Calculated properties

Q: What does DFT-PBE give for HfMo3N4 (space group P2/m, monoclinic)?
A: The electronic density of states near the Fermi level (within about 0.2 eV) is 0.453 states/eV per atom.

Q: What does DFT-PBEsol give for AgWO3 (space group Pm-3m, cubic) (remark: doubtful)?
A: The electronic density of states near the Fermi level (within about 0.2 eV) is 0.225 states/eV per atom.

Task: estimate the LAK result for MoC (space group P63/mmc, hexagonal) (cell parameters taken from MoN).
Answer: electronic density of states near the Fermi level (within about 0.2 eV) 0.350 states/eV per atom

Task: estimate the SCAN result for TiNbCo3Al3 (space group R-3m).
Answer: electronic density of states near the Fermi level (within about 0.2 eV) 0.416 states/eV per atom

Task: estimate the r2SCAN+rVV10 result for CoPbH3 (space group Cmcm, orthorhombic).
Answer: electronic density of states near the Fermi level (within about 0.2 eV) 0.440 states/eV per atom

Task: estimate the DFT-r2SCAN result for ordered W0.6Mo0.4 (space group C2/m, monoclinic).
Answer: electronic density of states near the Fermi level (within about 0.2 eV) 0.470 states/eV per atom

Task: estimate the SCC-DFTB (tight binding) result for 4H-Ag (space group P63/mmc) (started as P63/mmc).
Answer: electronic density of states near the Fermi level (within about 0.2 eV) 0.339 states/eV per atom, average electron speed at the Fermi level 11.52 10⁵ m/s, GH 13.02 GPa, aggregate Young's modulus Y (VRH) 37.53 GPa, energy relative to fcc 1.75 meV/atom and Poisson's ratio (Hill) 0.441
Experimentally, Ag (Fm-3m) has a shear modulus of 29 GPa (polycrystal, cast block, average over directions, torsion), a Young's modulus of 83 GPa (polycrystal, annealed, commercial purity) and a Poisson's ratio of 0.384 (four-point resistance during three-point bending).

Q: What does DFT-PBEsol give for PbTaCSn (space group P3m1, trigonal)?
A: The electronic density of states near the Fermi level (within about 0.2 eV) is 0.651 states/eV per atom and the average electron speed at the Fermi level is 4.202 10⁵ m/s.

Q: What does DFT-PBEsol give for Nb2ZrO6 (space group Immm, orthorhombic) (-2.25% biaxial strain parallel to (001), zero out-of-plane strain)?
A: The electronic density of states near the Fermi level (within about 0.2 eV) is 0.940 states/eV per atom.

Q: What does DFT (LDA) give for δ-VN?
A: The electronic density of states near the Fermi level (within about 0.2 eV) is 0.809 states/eV per atom.

Task: estimate the SCAN result for Mg3Pb (space group P63/mmc, hexagonal).
Answer: electronic density of states near the Fermi level (within about 0.2 eV) 0.408 states/eV per atom

Q: What does optB86b-vdW give for ordered Ta0.5Nb0.5As0.5P0.5 (space group Imm2, orthorhombic)?
A: The electronic density of states near the Fermi level (within about 0.2 eV) is 0.174 states/eV per atom and the average electron speed at the Fermi level is 3.205 10⁵ m/s.